Calculated properties

According to DFT-HSE06, ordered Cs₀.₅K₀.₅S in Imm2 (in the CsRbS₂ lattice) has a computed direct band gap of 2.985 eV.

At the GW (G₀W₀@HSE06) level, Al₂BaSe₆Si in P1 (-1.2% (010) biaxial strain) shows a computed direct band gap of 3.993 eV.

At the HISS+SOC level, Na3Li3TePo2 in Imm2 (+2.25% uniaxial strain along [001]) shows a computed direct band gap of 2.067 eV.

According to DFT (LDA), rhombohedral BaTiO3 in R3m (at 10 GPa) has a computed direct band gap of 1.920 eV. Experimentally, BaTiO3 (P4mm) at ambient pressure has a smallest direct gap of 3.05 eV (298 K, optical absorption).

According to PBEsol+D3(BJ), AsMg₄P₂Rb in P4/mmm ([100] axis strained uniaxially by +3.6%) has a computed direct band gap of 1.171 eV.

According to mBJ, ordered K₀.₂₅Rb₀.₇₅ClF in Amm2 (sheared by +3.6% between the [001] and [100] axes) has a computed direct band gap of 4.345 eV.

At the DFT-HSE06 level, CaWO4 in I41/a (-3% uniaxial strain along [001]) shows a computed direct band gap of 5.819 eV, a strain energy E_s of 4.176 meV atom⁻¹ and a σ (uniaxial, tension positive) of -3.466 GPa.

According to DFT-HSE06, S₂TlY in R3m (in the CsYS₂ lattice) has a computed direct band gap of 3.418 eV.

At the DD-PBE0 level, HfGeO₄ (hafnium germanate) in Cmmm shows a computed direct band gap of 3.762 eV.

According to r2SCAN0, ZnTlAlSe3Te in P1 has a computed direct band gap of 2.078 eV.

At the DFT-HSE06 level, CsSrAlI6 in P312 shows a computed direct band gap of 3.417 eV.

According to SOGGA, TeO₂ (tellurium dioxide) in Fdd2 ([010] axis strained uniaxially by +1%) (remark: doubtful: it relaxed to a cell whose proportions differ from the given one's by over 8%) has a computed direct band gap of 3.620 eV. Experimentally, unstrained TeO2 (alpha-TeO2 (paratellurite), P41212) has a smallest direct gap of 3.79 eV (powder, diffuse reflectance spectroscopy).

According to WC, ordered Ga₀.₅Al₀.₅N in P4̄m2 (5 GPa) has a computed direct band gap of 2.827 eV.

According to SOGGA11-X, HfS₃ (hafnium trisulfide) in P2₁/m ([010] axis strained uniaxially by +4.5%) has a computed direct band gap of 3.931 eV. Measurements on HfS3 (monoclinic ZrSe3-type, P21/m) find a smallest direct gap of 2.3 eV (nanostructure, UV-vis-NIR absorption).

At the B3LYP level, ordered Ba₀.₅Sr₀.₅Te in R3m shows a computed direct band gap of 3.380 eV.

According to DFT-HSE06, AsPPdRb₂ in P2₁/m (+2.4% (001) biaxial strain) has a computed direct band gap of 2.056 eV.

At the DFT-HSE06 level, ordered AlAs₀.₆Sb₀.₄ in I4̄m2 shows a computed direct band gap of 1.616 eV.

At the DFT-PBEsol level, CdAl4As4S in R3m (+1.5% biaxial strain in the (0001) plane, other dimensions held) shows a computed direct band gap of 1.332 eV.

At the HISS level, NaAgAl2S4 in I-4 (-1% biaxial strain in the (001) plane) shows a computed direct band gap of 4.498 eV, a strain energy E_s of 0.675 meV atom⁻¹ and an average in-plane normal stress (+ tensile, − compressive) of -0.496 GPa.

At the DFT-HSE06 level, CdHgZn2Se4 in P-42m (+4.5% shear strain between [110] and [001]) shows a computed direct band gap of 1.242 eV, a strain energy E_s of 4.960 meV atom⁻¹ and a stress in shear of 1.357 GPa.

At the DFT-HSE06 level, CaSiSr in P4₂/mmc shows a computed direct band gap of 0.626 eV.

According to DD-RSH-CAM, ordered Cd₀.₂₅Zn₀.₇₅S₀.₇₅Se₀.₂₅ in R3m has a computed direct band gap of 3.145 eV.

According to DFT-HSE06, ordered Cs₀.₅K₀.₅MgSb₀.₂₅As₀.₇₅ in I4mm (-0.75% (001) biaxial strain) has a computed direct band gap of 1.648 eV, a strain energy E_s of 0.580 meV atom⁻¹ and an average in-plane normal stress (+ tensile, − compressive) of -0.404 GPa.

At the DFT-PBEsol level, half-Heusler titanium cobalt antimonide shows a computed direct band gap of 1.808 eV.

At the DFT-PBEsol level, AsBePSn in I2₁2₁2₁ shows a computed direct band gap of 0.775 eV.

At the LC-ωPBE level, Cd₂Cl₇K₃ in I4/mmm shows a computed direct band gap of 9.982 eV.

At the evGW0@r2SCAN level, ScAgTe2 in R3m shows a computed direct band gap of 2.336 eV.

According to DFT-PBEsol, CdZn4SeTe4 in R3m has a computed direct band gap of 0.344 eV.

At the PBEsol+U+SOC level, KPZn in P6̄m2 shows a computed direct band gap of 0.950 eV.

According to HSE06+D3, CuC₂N₃ (copper(I) dicyanamide) in Cmcm has a computed direct band gap of 4.087 eV.

According to SOGGA11-X, ordered In₀.₂₅Ga₀.₂₅Al₀.₅N in P4̄2m has a computed direct band gap of 5.061 eV.

According to SG4, ordered Mg₀.₅Hg₀.₅Te in P3m1 (1 GPa) has a computed direct band gap of 0.366 eV.